First-principles data

B3LYP predicts that ZnTm2BaO5 (space group No. 62) has a lattice constant a of 12.294 Å, a lattice constant b of 5.694 Å and a lattice constant c of 7.074 Å. As measured, it has a = 12.255, b = 5.678, c = 7.019 Å (diffraction, on the paper's own axes).

AM05 gives tungsten tetraboride (WB4) (space group No. 194) an elastic constant C33 of 1011 GPa, an elastic constant C44 of 180 GPa and an elastic constant C66 of 225 GPa.

HSE06+D3 predicts that LiGdF4 (space group I41/a) has a bulk modulus of 87 GPa. In experiments on it, the bulk modulus is 76 GPa (Birch-Murnaghan fit).

HSEsol predicts that Cd4As2I3 (space group No. 205) has a lattice constant a of 12.974 Å. When it is measured, a = 12.993 Å (single crystal, X-ray diffraction).

vdW-DF3-opt2 predicts that TlSe-type thallium indium selenide has a bulk modulus of 30 GPa.

revTPSS gives cubic diamond (carbon) (remark: without LO-TO splitting) a highest zone-center phonon frequency of 1301 cm⁻¹. In the lab, it shows a highest zone-centre phonon of 1332 cm⁻¹ (diamond, single crystal, T2g, Raman).

revTPSS gives tetragonal BiOCl (space group P4/nmm) a lattice constant a of 3.903 Å and a lattice constant c of 7.454 Å. In experiments on BiOCl (P4/nmm), a = 3.883, c = 7.347 Å (tetragonal).

r2SCAN+rVV10 predicts that KFeO2 (space group Pbca) has a formation energy of -1.8 eV per atom. When it is measured, the formation enthalpy is -691 kJ/mol (298 K, thermochemical tables).

PBE+D3 gives Al2Mg3Si3O12 (space group No. 230) a calculated band gap of 5.1 eV. In the lab, it shows a band gap of 8.7 eV (pyrope, 300 K, normal-incidence specular reflectance).

DFT (LDA) predicts that tetragonal TlSe (space group I4/mcm) has a volume of 26 Å³ per atom. When it is measured, the volume is 28.02 Å³/atom (diffraction).

DFT-PBEsol gives hexagonal indium mononitride a volume of 15 Å³ per atom. When InN (P63mc) is measured, the volume is 15.39 Å³/atom (diffraction).

DFT-PBE gives C54-titanium disilicide an elastic constant C33 of 398 GPa, an elastic constant C44 of 71.7 GPa and an elastic constant C66 of 114 GPa.

BEEF-vdW predicts that GdFeO3-type TiYO3 has a bulk modulus of 175 GPa. In the lab, it shows a bulk modulus of 163 GPa (GdFeO3-type perovskite, isothermal, from high-pressure compression).

r2SCAN+rVV10 predicts that HgBa2S5 (space group No. 62) has a formation energy of -1.4 eV per atom.

DFT-r2SCAN gives iridium trisilicide (IrSi3) (space group No. 186) a lattice constant a of 4.725 Å and a lattice constant c of 6.385 Å. When it is measured, a = 4.354, c = 6.628 Å (hexagonal IrSi3 type, powder).

MS2 predicts that Ba2B10O17 (space group No. 2) (remark: it relaxed far from the starting structure) has a calculated band gap of 6.2 eV.

B3LYP predicts that In2Eu3P4 (space group No. 58) has a formation energy of -1.0 eV per atom.

DFT-r2SCAN gives argyrodite (Ag8GeS6) a cohesive energy of 3.18 eV per atom.

DFT-HSE06 predicts that calciotantite (Ta4CaO11) has an electronic permittivity of 4.37.

RPBE predicts that Au2Zr (space group No. 139) has a lattice constant a of 3.624 Å and a lattice constant c of 8.913 Å. Measurements on it find a = 3.53 Å (MoSi2 type).

revPBE+D3 predicts that VAgCs2S4 (space group No. 70) has a formation energy of -0.9 eV per atom.

RPA gives FeB-type manganese monoboride (structure from r2SCAN relaxation) a cohesive energy of 4.47 eV per atom.

BEEF-vdW gives Fe4LaSb12 (space group No. 204) a lattice constant a of 9.252 Å. In the lab, Fe4LaSb12 (Im-3) shows a = 9.139 Å (filled skutterudite).

PBE0 gives Bi2PbS4 (space group No. 62) (remark: it relaxed far from the starting structure) a lattice constant a of 12.302 Å, a lattice constant b of 4.035 Å and a lattice constant c of 14.776 Å. When Bi2PbS4 (Pnma) is measured, a = 11.79, b = 4.1, c = 14.59 Å (diffraction, on the paper's own axes).

r2SCAN+rVV10, corrected for spin-orbit coupling predicts that YNaTe4O10 (space group No. 133) has a formation energy of -1.7 eV per atom.

PET-OMat (a learned potential that was trained on PBE), at its own relaxed structure and not DFT's gives half-Heusler SnPtHf a formation energy of -1.0 eV per atom.

optB88-vdW gives Ca2MgSi2O7 (space group P-421m) a bulk modulus of 94 GPa. In experiments on it, the bulk modulus is 99 GPa (powder, synchrotron X-ray diffraction below about 1.7 GPa).

optB88-vdW gives wurtzite CdSe (space group P63mc) an isotropic shear modulus of 13.2 GPa, an isotropic Young's modulus of 36.2 GPa, an isotropic Poisson's ratio of 0.372, an elastic constant C11 of 65.6 GPa, an elastic constant C12 of 40.9 GPa and an elastic constant C13 of 34.1 GPa. Experimentally, it has a shear modulus of 15.3 GPa, a Young's modulus of 42 GPa, a Poisson's ratio of 0.37, a C11 of 74 GPa (hexagonal, class 6mm), a C12 of 45.2 GPa (single crystal, 298 K) and a C13 of 39.26 GPa (single crystal, 298 K).

DFT-PBE predicts that NbCsB2O6 (space group No. 31) has a calculated least direct gap of 3.64 eV.

DFT-PBEsol predicts that dilithium oxide (Li2O) (space group No. 225) has a bulk modulus of 83 GPa. When Li2O (Fm-3m) is measured, the bulk modulus is 89 GPa (room temperature or extrapolated to static limit).

vdW-DF3-opt2 gives Cu3Au-type Au3Pd a formation energy of -0.1 eV per atom. In experiments on Au3Pd (alloy, Fm-3m), the formation enthalpy is -32 kJ/mol, or -0.082 eV/atom (298 K, direct reaction calorimetry).

optB86b-vdW predicts that TlPbI3 (space group Cmcm) has a lattice constant a of 4.619 Å, a lattice constant b of 14.907 Å and a lattice constant c of 11.851 Å. When it is measured, a = 4.622, b = 14.871, c = 11.814 Å (295 K, powder X-ray diffraction, on the paper's own axes).